Simulation summary

Formula; Symmetry; System; Functional; Remark; Result; experiment
La8Pd2Ag; C2/m; -; PET-MAD-S 1.6 (machine-learned potential); -; "G_VRH 10.35 GPa; E_Hill 27.86 GPa; VRH Poisson's ratio 0.346; isotropic aggregate VP 2.490 km/s; speed of sound (shear waves, polycrystal) 1.209 km/s; Debye temperature (elastic) 129.4 K"; -
Ag2LiSbTe4; I-42m; -; PET-OMAD-S+D3(BJ) (machine-learned potential); -; "G_VRH 10.28 GPa; E_Hill 28.24 GPa; elastic stiffness c11 44.39 GPa; elastic stiffness c12 30.97 GPa; elastic stiffness c13 33.87 GPa; elastic stiffness c33 52.20 GPa"; -
Mn6GaGe; P4/mmm; -2% (100) biaxial strain; HSEsol; -; calculated energy band gap 0.00 eV; -
Cd5Hg2STe6; Cm; -2.4% (001) biaxial strain; hybrid DFT (HSE06); -; "unit-cell parameter a 14.80 angstrom; b 4.470 angstrom; c 14.09 angstrom; ρ_calc 6.316 g/cm^3; mean distance to the closest neighbouring atom 2.742 angstrom; minimum first-shell distance around Te 2.800 angstrom"; -
Mo5Ir3Ni2; Cm; at 10 GPa; DFT (r2SCAN); -; volume 13.7 Å³ per atom; -
GeSe2; I-42d; 6 GPa; hybrid DFT (HSE06); -; ΔV/V -19.37 %; -
C3H9Br2IS; C2/c; -; hybrid DFT (HSE06); -; "unit-cell parameter a 15.59 angstrom; c 15.47 angstrom; ρ_calc 2.177 g/cm^3; mean distance to the closest neighbouring atom 1.436 angstrom; lattice parameter β (conventional cell) 114.5 degrees; minimum first-shell distance around H 1.088 angstrom"; a = 15.057, b = 9.757, c = 14.982 Å (single crystal, 293 K, single-crystal X-ray diffraction, on the paper's own axes)
Sn3Zn4S3Se4; R3m; -; PET-OMat-S (machine-learned potential); doubtful: it relaxed to a cell whose proportions differ from the given one's by over 8%; volume 27.9 Å³ per atom; -
Sr2HfTiSe6; P4mm; -; DFT (r2SCAN); -; volume 26.9 Å³ per atom; -
Zr3Hf3GeSi2; P-62m; -; hybrid DFT (HSE06); doubtful: it includes the strain energy of another functional's geometry; enthalpy of formation -0.79 eV/atom; -
ScGaAl2O6; P-3m1; -1.5% uniaxial strain parallel to [0001]; DFT-LDA; -; calculated minimum vertical band gap 3.421 eV; -
Sr6TaO8; Fm-3m; -1% biaxial strain in the (001) plane; MS-PBEl; -; "N(E) within ~0.4 eV of EF 0.271 states/eV per atom; E_strain 1.881 meV per atom; mean biaxial stress (tension positive) -1.512 GPa"; -
Zr3CrSe6; R-3; -; revTPSS; -; "N(E) within ~0.2 eV of EF 0.451 states/eV per atom; spin polarisation near the Fermi level 2.15 %; highest spin moment of any atom 3.535 μB"; -
ThBi; P63/mmc; -; hybrid DFT (HSE06); -; Debye temperature (elastic) 171.2 K; -
Sb2InSn; P4/mmm; -1% biaxial strain in the (001) plane; PET-OMAD-S (machine-learned potential); -; volume 27.3 Å³ per atom; -
Ga6NAs5; P3m1; -; PET-OMat-S (machine-learned potential); -; compression modulus 63 GPa; -